Calculated properties

* TmPO4 in I41/amd: revPBE+D3 (remark: without LO-TO splitting) highest zone-center phonon frequency 1038 cm-1; vs expt.: highest zone-centre phonon = 1065 cm⁻¹ (single crystal, 295 K, polarised Raman scattering)
* rock-salt NaBr in Fm-3m: r2SCAN+D3 (remark: without LO-TO splitting) highest zone-center phonon frequency 150 cm-1; vs expt.: NaBr (Fm-3m): highest zone-centre phonon = 135 cm⁻¹ (film, far-infrared transmission)